C8H18N2O4 (C2/m): theory against experiment

### Volume
| source | value | notes |
|---|---|---|
| r2SCAN+D3(BJ) | 7.976 Å³/atom | calculated |
| HSE06+D3(BJ) | 8.221 Å³/atom | calculated |
| SevenNet-0+D3(BJ) (machine-learned potential) | 8.001 Å³/atom | calculated |
| r2SCAN+rVV10 | 7.89 Å³/atom | calculated |
| PET-OMat-S+D3(BJ) (machine-learned potential) | 8.089 Å³/atom | calculated |
| MACE-MPA-0+D3(BJ) (machine-learned potential) | 8.513 Å³/atom | calculated |
| r2SCAN+D3(BJ)-ATM | 8.046 Å³/atom | calculated |
| rVV10 | 8.082 Å³/atom | calculated |
| vdW-DF | 8.667 Å³/atom | calculated |
| expt. | 8.38 Å³/atom | 298 K, diffraction |